Within PBE, AgCoO2 (space group R-3m) (strained +4.5% in shear between [0001] and [11-20]) (remark: without LO-TO splitting) is found to have a highest optical phonon frequency at Γ of 610 cm^-1. CrTi3MoN5 (space group I4mm) was studied in PET-OMat-S (machine-learned potential) (remark: not the ground state; without LO-TO splitting), where its highest optical phonon frequency at Γ equals 629 cm^-1. NaZnAs (space group P4/nmm) (under biaxial strain of +0.75% in the (001) plane) was studied in r²SCAN (remark: without LO-TO splitting), where its highest optical phonon frequency at Γ equals 225 cm^-1. rock-salt InAs (space group Fm-3m) (+1.6% biaxial strain in the (111) plane) was studied in SevenNet-l3i5 (machine-learned potential) (remark: without LO-TO splitting), where its highest optical phonon frequency at Γ equals 48 cm^-1. Experimentally, unstrained InAs (F-43m) has a highest zone-centre phonon of 217 cm⁻¹ (at room temperature, by Raman scattering). Within SevenNet-0+D3(BJ) (machine-learned potential), Ga4TeSe3 (space group P3m1) (-0.5% uniaxial strain along [0001]) (remark: without LO-TO splitting) is found to have a highest optical phonon frequency at Γ of 282 cm^-1. La3YAl4O12 (space group Im-3m) was studied in PET-OMat-S (machine-learned potential) (remark: without LO-TO splitting), where its highest optical phonon frequency at Γ equals 738 cm^-1. hcp Cu (space group P63/mmc) (+1.6% (0001) biaxial strain, out-of-plane dimension fixed) was studied in PBEsol (remark: without LO-TO splitting), where its highest optical phonon frequency at Γ equals 248 cm^-1. Within r²SCAN, YbSi (space group Cmcm) (uniaxial [100] strain of -0.8%) (remark: without LO-TO splitting) is found to have a highest optical phonon frequency at Γ of 392 cm^-1. Within PBEsol, SiO2 (space group Fd-3m) (-1% biaxial strain in the (111) plane) (remark: without LO-TO splitting) is found to have a highest optical phonon frequency at Γ of 1209 cm^-1. Experimentally, unstrained SiO2 (rutile (stishovite), P42/mnm) has a highest zone-centre phonon of 967 cm⁻¹ (Raman scattering). LaNi2BiSi (space group I4mm) was studied in PET-OMat-S (machine-learned potential) (remark: without LO-TO splitting), where its highest optical phonon frequency at Γ equals 333 cm^-1. Within PBEsol, ordered Cd0.5Zn0.5Se (space group R3m) (remark: without LO-TO splitting) is found to have a highest optical phonon frequency at Γ of 211 cm^-1. Within GFN1-xTB (tight binding), AlB3N3P (space group Imm2) (remark: without LO-TO splitting) is found to have a highest optical phonon frequency at Γ of 1148 cm^-1. Within GFN1-xTB (tight binding), a 2D form of MoSSe (strained +1% along both in-plane axes) (remark: without LO-TO splitting) is found to have a highest optical phonon frequency at Γ of 368 cm^-1. Within r²SCAN, BaAl2HfO6 (space group R32) (cell parameters taken from BaAl2TiO6) (remark: without LO-TO splitting) is found to have a highest optical phonon frequency at Γ of 778 cm^-1. Within PET-MAD-S 1.6 (machine-learned potential), Pb2YTaF12 (space group C222) (remark: without LO-TO splitting) is found to have a highest optical phonon frequency at Γ of 620 cm^-1. Within PET-MAD-S 1.6+D3(BJ) (machine-learned potential), RbSnBr3 (space group Pm-3m) (+1% (111) biaxial strain, out-of-plane dimension fixed) (remark: without LO-TO splitting) is found to have a highest optical phonon frequency at Γ of 57 cm^-1. HgZnGaSb2 (space group P2/m) was studied in PET-OMAD-S (machine-learned potential) (remark: without LO-TO splitting), where its highest optical phonon frequency at Γ equals 191 cm^-1. monoclinic In2Ge2O7 (+2% strain along [010], no Poisson relaxation) was studied in PBEsol (remark: without LO-TO splitting), where its highest optical phonon frequency at Γ equals 966 cm^-1. trigonal Te was studied in PBE+SOC (remark: without LO-TO splitting), where its highest optical phonon frequency at Γ equals 126 cm^-1. As measured, it has a highest zone-centre phonon of 144 cm⁻¹ (crystalline tellurium (helical chains), Raman spectroscopy). Within WC, NbTa3 (space group Cmmm) (remark: without LO-TO splitting) is found to have a highest optical phonon frequency at Γ of 165 cm^-1. Within SevenNet-l3i5 (machine-learned potential), Pb3ZrHf2O9 (space group P4/mmm) (remark: without LO-TO splitting) is found to have a highest optical phonon frequency at Γ of 717 cm^-1. PbSi5N8 (space group Pm) was studied in PET-MAD-S 1.6 (machine-learned potential) (remark: without LO-TO splitting), where its highest optical phonon frequency at Γ equals 1021 cm^-1. ordered Hf0.5Zr0.5Se2 (space group P-3m1) (under biaxial strain of +0.75% in the (0001) plane) was studied in PET-OMat-S+D3(BJ) (machine-learned potential) (remark: without LO-TO splitting), where its highest optical phonon frequency at Γ equals 261 cm^-1. Within PET-MAD-S 1.6 (machine-learned potential), CsCl-type TiZn (under biaxial strain of +0.8% in the (001) plane) (remark: without LO-TO splitting) is found to have a highest optical phonon frequency at Γ of 226 cm^-1. half-Heusler LuNiBi was studied in PBE (remark: without LO-TO splitting), where its highest optical phonon frequency at Γ equals 169 cm^-1. ordered Ta0.25Nb0.75P (space group Pmm2) was studied in PET-MAD-S 1.6 (machine-learned potential) (remark: without LO-TO splitting), where its highest optical phonon frequency at Γ equals 414 cm^-1. cubic CsHgCl3 (space group Pm-3m) (+1.5% uniaxial strain along [110]) was studied in MACE-MPA-0 (machine-learned potential) (remark: without LO-TO splitting), where its highest optical phonon frequency at Γ equals 192 cm^-1. Within PBEsol, half-Heusler LiZnAs (space group F-43m) (remark: without LO-TO splitting) is found to have a highest optical phonon frequency at Γ of 333 cm^-1. Within MACE-MPA-0 (machine-learned potential), W6IrPt (space group P4/mmm) (remark: without LO-TO splitting) is found to have a highest optical phonon frequency at Γ of 116 cm^-1. Within PBE, ordered In0.5Al0.5As0.5Sb0.5 (space group R3m) (under biaxial strain of -1.2% in the (0001) plane) (remark: without LO-TO splitting) is found to have a highest optical phonon frequency at Γ of 335 cm^-1. c-ZrO2 was studied in PBE (remark: without LO-TO splitting), where its highest optical phonon frequency at Γ equals 551 cm^-1. Experiment gives ZrO2 (monoclinic, P21/c) a highest zone-centre phonon of 757 cm⁻¹ (highest Raman-active mode, Raman spectroscopy). C (space group Fd-3m) was studied in r²SCAN (remark: without LO-TO splitting), where its highest optical phonon frequency at Γ equals 1324 cm^-1. Measurements on it find a highest zone-centre phonon of 1332 cm⁻¹ (diamond, single crystal, T2g, Raman).